Simulation summary

- Mg₇In₅ [C2/m], (20-1) surface: DFT-r2SCAN surface energy σ 0.58 J/m²
- V8Co [I4/mmm], (001) surface: DFT-r2SCAN surface energy σ 2.69 J/m²
- GdCo₄Sn₆ [I-42m]: r²SCAN+DMFT at 600 K with a fixed double counting, paramagnetic DMFT spectral gap in the paramagnetic state 0.0 eV, DMFT quasiparticle mass enhancement m*/m_b 1.30, electronic specific heat coefficient γ per formula unit from dynamical mean-field theory 22.9 mJ/(mol K²), largest equal-time local moment along one axis in DMFT 1.36 μB, largest long-time local moment (z component, paramagnetic DMFT) 0.14 μB
- Ti2NbZn [I4/mmm], (101) surface: DFT-r2SCAN surface energy σ 2.06 J/m²
- CaFe2O4-type CaGa₂O₄, (011) surface: DFT-r2SCAN surface energy σ 1.50 J/m²
- P [C2/m]: r²SCAN+D4 elastic shear modulus 3 GPa, elastic modulus (E) 9 GPa [measured: P (plastic crystal phase): shear modulus 1.8 GPa; P (white, I-43m): Young's modulus 4.61 GPa]
- MnPd₅Zn₂ [I4/mmm]: DFT-r2SCAN elastic shear modulus 57 GPa, elastic modulus (E) 153 GPa
- Zr₄IrGa [P4/mcc]: DFT-r2SCAN first-step H₂ uptake by mass 0.16 %
- MgTi₄N₅ [C2/m]: DFT-r2SCAN net magnetization 0.00 Bohr magnetons per atom
- Ba₃Ir₄Ga₄ [I-43m]: DFT-r2SCAN elastic shear modulus 34 GPa, elastic modulus (E) 92.2 GPa
- C49 TiSi₂, (150) surface: DFT-r2SCAN electron work function 4.46 eV [measured: TiSi2 (Fddd): work function 4.53 eV (photoemission in ultrahigh vacuum)]
- LiClO₄·3H₂O [P6₃mc]: r²SCAN+rVV10 net magnetization 0.00 Bohr magnetons per atom
- ZrBeB [P-6m2]: DFT-r2SCAN bulk elastic modulus 177 GPa
- Lu6WO12 [R-3], (0001) surface: DFT-r2SCAN valence band maximum below the vacuum level 6.11 eV
- Cs₂MoS₄ [Pnma]: DFT-HSE06 theoretical E_gap 2.55 eV
- NaLiFe₂Sn₄O₁₂ [C2]: DFT-HSE06 theoretical minimum vertical gap between the valence and conduction bands 3.49 eV, mass per unit volume 5.05 g/cm³, E_compound − E_competing phases 137 meV/atom